DFT results

1. HgSnBi2 [Pmmn]: OFR2 (remark: doubtful: it includes the strain energy of another functional's geometry) E_f 0.09 eV/atom
2. TeSe3O [P1]: WC m_h* (harmonic average over directions) 0.724 m_0
3. Ga4AlPN6 [R3]: PET-OMat-S+D3(BJ) (machine-learned potential) bulk modulus B_0 159 GPa
4. Pd-In compound PdIn2 [I4/mcm]: MACE-MPA-0 (machine-learned potential) elastic stiffness constant C44 22.47 GPa, ν_VRH 0.334, polycrystalline longitudinal sound velocity 3.386 km/s, S-wave velocity of the polycrystalline material 1.690 km/s, Debye temperature derived from elastic moduli 204.2 K
5. Hf3NbCN3 [Amm2]: LAK (remark: doubtful: it includes the strain energy of another functional's geometry) E_f -1.52 eV/atom
6. In2Te2S3 [C2/m]: rev-vdW-DF2 (remark: doubtful: the gap is so narrow that the bands may be inverted) electron effective mass m* 0.12 m_0
7. C6H7NO3 [P21/m]: HSE03 calculated energy band gap 4.06 eV
8. Ca4HfPtO8 (calcium hafnium platinum oxide) [P2/m], -4.5% biaxial (010) strain at constant perpendicular cell length: GGA-PBEsol median optical transition energy 7.895 eV, total energy per atom referenced to zero strain 56.51 meV/atom, mean in-plane normal stress in the tension-positive convention -17.11 GPa
9. Nb-Mo-Pt-Al compound NbMo2Pt2Al6 [Cm]: GGA-PBEsol E_f -0.35 eV/atom
10. Pd-In compound Pd3In2 [Fddd]: GGA-PBEsol average DOS within approximately ±0.2 eV of the Fermi level 0.375 states/eV per atom
11. Ta2MnS2Se4 [P3m1]: rev-vdW-DF2 calculated energy band gap 0.00 eV
12. Ba5Sb2OTe [P4/mmm]: MACE-MPA-0 (machine-learned potential) softest optical mode frequency at q = 0 (negative if unstable) 30.48 cm^-1
13. Ca3Ga3Sn2VO14 [P321]: GGA-PBEsol (remark: doubtful) extinction coefficient at 589 nm 0.206
14. V-W-Ru compound V6WRu [P4/mmm]: MS-PBEl average DOS within approximately ±0.2 eV of the Fermi level 0.981 states/eV per atom
15. ordered ZnTe0.25S0.25Se0.5 [P1]: PET-OMat-S (machine-learned potential) shear modulus (VRH average) 25.63 GPa, Young's modulus (Voigt–Reuss–Hill average) 66.24 GPa, maximum phonon frequency at Γ (simulation cell) 278.2 cm^-1, E_rel (reference: Pm ordering, 62% unlike pairs) -3.710 meV/atom, ν_VRH 0.292, polycrystalline longitudinal sound velocity 4.189 km/s
16. Ti-Nb-Pt-Cu compound TiNb2PtCu6 [P4mm]: PET-OMat-S (machine-learned potential) bulk modulus B_0 147 GPa
17. Hf2VS4Se2 [P3m1]: rev-vdW-DF2 density 5.842 g/cc, avg. NN distance r_NN 2.542 angstrom, a 3.459 angstrom, lattice parameter c 19.05 angstrom, ⟨d⟩ from the Hf site to its 6 NNs 2.547 angstrom
18. C5H4N2O3S2 [P-1], -1.2% biaxial strain in the (001) plane: r2SCAN+D3(BJ) volume per atom 10.7 A^3/atom [observed: unstrained C5H4N2O3S2 (P-1): volume = 11.38 Å³/atom (293 K, diffraction)]
19. Li-Ti-Rh-Sn compound LiTiRhSn [F-43m], at the lattice parameters of LiZrRhSn: r²SCAN m_h* (harmonic average over directions) 0.918 m_0, shear modulus (VRH average) 47.16 GPa, Young's modulus (Voigt–Reuss–Hill average) 120.6 GPa, elastic stiffness constant C11 133.0 GPa, elastic stiffness constant C12 69.56 GPa
20. nickel disulphide [Pnnm]: GGA-PBEsol average DOS within approximately ±0.2 eV of the Fermi level 0.743 states/eV per atom, shear modulus (VRH average) 40.34 GPa, Young's modulus (Voigt–Reuss–Hill average) 109.3 GPa, ν_VRH 0.355, polycrystalline longitudinal sound velocity 6.162 km/s, S-wave velocity of the polycrystalline material 2.924 km/s
21. ordered Cd0.5Zn0.5S [P3m1], under biaxial strain of -2% in the (0001) plane: GGA-PBEsol m_h* (harmonic average over directions) 0.426 m_0, total energy per atom referenced to zero strain 6.875 meV/atom, mean in-plane normal stress in the tension-positive convention -2.364 GPa
22. Li8TiSnO8 (lithium titanium tin oxide) [Amm2]: MACE-MPA-0 (machine-learned potential) softest optical mode frequency at q = 0 (negative if unstable) 113.3 cm^-1
23. BaAg2Ge2 [I4/mmm], +2.4% uniaxial strain along [100]: r²SCAN lattice parameter c 10.60 angstrom, density 7.125 g/cc, avg. NN distance r_NN 2.785 angstrom, min. Ge–1NN distance 2.501 angstrom, longest Ge–X distance (X = first-shell neighbor) 2.754 angstrom, avg. transverse strain ε_T -0.590 % [observed: unstrained BaAg2Ge2 (I4/mmm): a = 4.58, c = 10.69 Å (diffraction)]
24. La2BiAs (lanthanum bismuth arsenide) [P4/mmm], at 0.5 GPa: r²SCAN average DOS within approximately ±0.2 eV of the Fermi level 0.057 states/eV per atom
25. Cd5ZnSSe5 [P3m1]: WC calculated smallest direct gap 0.600 eV
26. Mg3BN3 [P4/mmm], +1.5% biaxial strain in the (100) plane, other dimensions held: HSE softest optical mode frequency at q = 0 (negative if unstable) 151.4 cm^-1
27. Cd4In2AsPN8 [Pm]: HSE density 6.722 g/cc, avg. NN distance r_NN 1.901 angstrom, a 5.555 angstrom, b-axis lattice constant 6.580 angstrom, lattice parameter c 6.065 angstrom, β angle of the conventional unit cell 90.13 deg
28. Cd5S4Se [I4/m]: HSE calculated energy band gap 0.99 eV
29. Zn2Ga3AlO8 [R-3m]: r²SCAN E_f -2.26 eV/atom
30. bismuth trisulfide [R-3m]: r²SCAN volume per atom 24.5 A^3/atom [observed: Bi2S3 (Pnma): volume = 24.91 Å³/atom (diffraction)]
31. Co-Pd compound CoPd3 [Pmmn], parallel spin configuration: r2SCAN-L average DOS within approximately ±0.4 eV of the Fermi level 1.105 states/eV per atom, spin polarisation of the electronic states near the Fermi level -58.58 %, largest single-site spin moment (m_max) 2.132 μ_B [observed: CoPd3 (alloy, Fm-3m): ordered moment = 2 μB (for Co, neutron diffuse scattering)]
32. caesium diuranate [C2/m], under biaxial strain of +1.5% in the (001) plane: GGA-PBEsol static dielectric constant 15.3